Experiment gives SiO2 (P3221) an optical gap of 8.5 eV (the onset of absorption, not the exciton's peak, at 80 K, by optical absorption, on a single crystal). According to HLE17, SiO2 (P212121) has a calculated band gap E_g of 6.87 eV.
According to HSE, Cr4AgZnS8 (F-43m) has a calculated band gap E_g of 0.00 eV.
According to r²SCAN, Co2Ni3Cu2Al7 (Amm2) (-3% biaxial strain in the (010) plane, other dimensions held) has a calculated band gap E_g of 0.00 eV.
At the DFT-LDA level, Al4NP2Sb (P3m1) shows a calculated band gap E_g of 0.00 eV.
According to GGA-PBEsol, anti-ReO3-type Na3N has a calculated band gap E_g of 0.00 eV.
According to HSE, Fe6InGaB (iron indium gallium boride) (P-6, hexagonal) (treated as non-magnetic) has a calculated band gap E_g of 0.00 eV.
At the r2SCAN+D3(BJ) level, C7H7NO3S (P-1) shows a calculated band gap E_g of 1.93 eV.
At the HSE12 level, Sc3GeN (Pm-3m, cubic) (at 6 GPa) shows a calculated band gap E_g of 0.00 eV.